With MACE-MPA-0 (machine-learned potential), we obtain for trigonal ordered Nb₀.₂₅Ta₀.₇₅Co₂ (P3m1, trigonal) a mean atomic volume of 12.8 Å3/atom.
Calculations on trigonal NaAgCl₂ (P3̄m1, trigonal) with DFT (r2SCAN) (remark: doubtful) yield a hole effective mass (harmonic mean over directions) of 1.531 m0.
Calculations on Hf2TiNbN4 (Pmmm) with rev-vdW-DF2 yield a density of states N(E) averaged over approximately E_F ± 0.2 eV of 0.388 states/eV per atom.
With PET-OMAD-S+D3(BJ) (machine-learned potential), we obtain for tetragonal Zn₆S₅Se (P4̄m2, tetragonal) a bulk modulus of 79 GPa.
Calculations on MgCdS2 (R-3m) (-0.75% biaxial strain in the (0001) plane) with DFT (PBE) yield an out-of-plane strain normal to (0001) of 0.546 %.
Calculations on ZnSnO2 (Pm) with DFT (PBE) yield a mean atomic volume of 15.9 Å3/atom.
With PW91, we obtain for trigonal Ru₂Co (P3̄m1, trigonal) a magnetization M of 0.39 μB per atom.
Calculations on orthorhombic WMoCSi (Pmm2, orthorhombic) ((100)-plane biaxial strain: -0.5%) with PET-OMAD-S (machine-learned potential) yield a mean atomic volume of 12.6 Å3/atom.
Calculations on C15 yttrium dialuminide with DFT (r2SCAN) yield a mass density of 3.923 g cm⁻³, an average nearest-neighbor distance ⟨d_NN⟩ of 2.935 Å, a unit-cell parameter a of 7.850 Å and an average nearest-neighbor distance at the 16-coordinate Y site of 3.291 Å. As measured, it has a density of 3.933 g/cm³ (X-ray density) and a = 7.857 Å.
With DFT (PBEsol), we obtain for tetragonal Gd₂SbO₂ (I4/mmm, tetragonal) a density of states N(E) averaged over approximately E_F ± 0.2 eV of 0.146 states/eV per atom, a spin polarization near the Fermi level of -6.26 % and a largest local magnetic moment (spin contribution) of 6.769 Bohr magnetons.
With DFT (PBEsol), we obtain for chalcopyrite zinc silicon arsenide (I4̄2d, tetragonal) a unit-cell parameter a of 5.595 Å, a lattice parameter c of 10.93 Å, a mass density of 4.722 g cm⁻³ and an average nearest-neighbor distance ⟨d_NN⟩ of 2.388 Å. Experiment gives ZnSiAs2 (I-42d) a = 5.61, c = 10.88 Å (chalcopyrite, 298 K) and a density of 4.7 g/cm³ (chalcopyrite).
With DFT (PBE), we obtain for tetragonal BaSrTiRuO₆ (P4mm, tetragonal) (remark: doubtful) a magnetization M of 0.03 μB per atom.
Calculations on rhombohedral K₃Cu₃As₂ (R3̄m, rhombohedral) ((0001)-plane biaxial strain: -3%) with SevenNet-0 (machine-learned potential) yield an E_strained − E_unstrained of 5.196 meV/atom and a half-trace of the in-plane stress tensor (compression negative) of -1.150 GPa.
Calculations on hexagonal gallium nitride ((0001)-plane biaxial strain: +2%) with DFT (PBEsol) yield an out-of-plane strain normal to (0001) of -0.945 %.
Calculations on In2CTe (R-3m) (at 0.5 GPa) with DFT (PBE) yield a ΔV/V_0 of -0.705 %.
Calculations on trigonal In₃Ga₅N₄As₄ (P3m1, trigonal) (uniaxial strain ε = +0.75% along [11̄00]) with DFT (PBE) yield a mean atomic volume of 19.2 Å3/atom.
With DFT (PBE), we obtain for cubic RbSrLaWO₆ (F4̄3m, cubic) an enthalpy of formation of -2.58 eV per atom.
With HSE06@PBE, we obtain for orthorhombic ordered Sb₂S₁.₅Se₁.₅ (Pmc2₁, orthorhombic) (remark: doubtful: the step to a band edge, which was taken from another method's bands, may not hold here) a theoretical energy band gap of 1.33 eV. When Sb2S1.5Se1.5 (alloy, Pnma) is measured, the band gap is 1.33 eV (nanostructure, optical absorption).
With PET-OMAD-S (machine-learned potential), we obtain for monoclinic Si₆C₅Ge (Cm, monoclinic) a mean atomic volume of 11.8 Å3/atom.
With DFT (PBE), we obtain for monoclinic MnCrOS (Pm, monoclinic) a mass density of 4.539 g cm⁻³, an average nearest-neighbor distance ⟨d_NN⟩ of 2.038 Å, a unit-cell parameter a of 5.893 Å, a b lattice parameter of 3.257 Å, a lattice parameter c of 5.926 Å and a β (conventional cell) of 94.50 °.
Calculations on tetragonal Re₂AgGa (P4/mmm, tetragonal) (P = 8 GPa) with DFT (r2SCAN) yield a mean atomic volume of 14.5 Å3/atom.
Calculations on A-gadolinium oxide (+2% biaxial strain in (0001), no Poisson relaxation) with WC+U yield a largest local magnetic moment (spin contribution) of 6.997 Bohr magnetons.
Calculations on NbCrN (P4/nmm) (-1% biaxial strain in the (001) plane) with DFT (r2SCAN) (remark: without LO-TO splitting) yield a highest Γ-point phonon frequency of 597 cm⁻¹.
Calculations on rhombohedral ZrSn₃S₈ (R3̄m, rhombohedral) with PET-OMat-S (machine-learned potential) (remark: without LO-TO splitting) yield a highest Γ-point phonon frequency of 311 cm⁻¹.
Calculations on MoGeSi (Cmcm) (+2.25% shear strain between [100] and [010]) with DFT (PBE) yield a density of states N(E) averaged over approximately E_F ± 0.2 eV of 0.139 states/eV per atom, an E_strained − E_unstrained of 3.746 meV/atom and a shear stress of 3.667 GPa.
With AM05, we obtain for hexagonal ordered CuTe₀.₅Se₀.₅ (P6̄m2, hexagonal) an enthalpy of formation of 0.06 eV per atom.
Calculations on monoclinic W₆C₅ (C2/m, monoclinic) with PET-OMAD-S (machine-learned potential) yield a bulk modulus of 368 GPa.
Calculations on orthorhombic Ni₆GeSi₅ (Pmm2, orthorhombic) with DFT (PBEsol) yield a unit-cell parameter a of 3.022 Å, a b lattice parameter of 3.265 Å, a lattice parameter c of 14.08 Å, a mass density of 6.753 g cm⁻³ and an average nearest-neighbor distance ⟨d_NN⟩ of 2.323 Å.
With PET-OMat-S (machine-learned potential), we obtain for tetragonal ordered Ge₂.₅Sn₀.₅N₄ (I4̄, tetragonal) an enthalpy of formation of 0.03 eV per atom.
Calculations on GeSi3 (P-4m2) (+3% biaxial strain in the (100) plane, other dimensions held) with DFT (LDA) yield a theoretical minimum direct energy gap of 0.467 eV.
With LAK, we obtain for Au (Im-3m) a mean atomic volume of 19.4 Å3/atom. Experimentally, Au (Fm-3m) has a volume of 16.88 Å³/atom (293 K, diffraction).
With PET-MAD-S 1.6 (machine-learned potential), we obtain for monoclinic HfZr₂TiO₈ (Pm, monoclinic) (uniaxial strain ε = -1% along [001]) an E_strained − E_unstrained of 0.141 meV/atom and a σ_uniaxial (tensile > 0) of -0.362 GPa.